Calculations on Fe1 Mn1 Ni1 Pt1 (P4mm, No. 99) with MACE-MPA-0 (machine-learned potential) yield a volume per atom of 13 Å3/atom.
Calculations on Co1 Mn2 Ni1 (P4/mmm, No. 123) with SevenNet-l3i5 (machine-learned potential) yield a volume per atom of 12 Å3/atom.
Calculations on C1 Hf1 Mo2 N2 (P3m1, No. 156) with PET-OMat-S (machine-learned potential) yield a volume per atom of 11 Å3/atom.
With GGA-PBE, we obtain for TiMoN2 (P-3m1) (+0.5% biaxial strain in the (0001) plane) a volume per atom of 10 Å3/atom.
In experiments on unstrained GaP (F-43m), the volume is 20.24 Å³/atom (diffraction). With GGA-PBE, we obtain for hexagonal GaP (-0.5% uniaxial strain parallel to [11-20]) a volume per atom of 21 Å3/atom.
As measured, unstrained TaNi3 (Pmmn) has a volume of 12.22 Å³/atom (diffraction). Calculations on D0a TaNi3 (-1.2% uniaxial strain parallel to [001]) with EAM (force field) yield a volume per atom of 12 Å3/atom.
Calculations on Hf8C5 (R-3m) (-2% biaxial strain in the (0001) plane) with SevenNet-0 (machine-learned potential) yield a volume per atom of 15 Å3/atom.
Calculations on HgNBr (P21/c) (at 4 GPa) with GGA-PBE yield a volume per atom of 25 Å3/atom.
In the lab, CoPt (P4/mmm) shows a volume of 13.34 Å³/atom (diffraction). With MACE-MPA-0 (machine-learned potential), we obtain for Bh-ordered CoPt a volume per atom of 14 Å3/atom.
With rigid-ion Morse (force field), we obtain for O4 Si1 Ti1 (P21, No. 4) a volume per atom of 20 Å3/atom.
Calculations on S1 Se5 (P1, No. 1) (-1% uniaxial strain parallel to [001]) with LDA yield a volume per atom of 23 Å3/atom.
Calculations on ordered In0.5Ga0.5Sb (P3m1, No. 156) (under 1 GPa) with LDA yield a volume per atom of 30 Å3/atom.
With GFN1-xTB (tight binding), we obtain for C2 Ge2 Si3 Sn1 (P3m1, No. 156) a volume per atom of 16 Å3/atom.
Calculations on HfZrGe2Se8 (C222) with SevenNet-0 (machine-learned potential) (remark: doubtful: it relaxed to a cell whose proportions differ from the given one's by over 8%) yield a volume per atom of 27 Å3/atom.
As measured, unstrained BaZrO3 (Pm-3m) has a volume of 14.73 Å³/atom (diffraction). With rigid-ion Morse (force field), we obtain for BaZrO3 (I4/mcm) (-0.5% uniaxial strain along [001]) (remark: doubtful) a volume per atom of 15 Å3/atom.
Calculations on Sr2Ni2Zn5F18 (P-1) with PBE+U yield a volume per atom of 13 Å3/atom.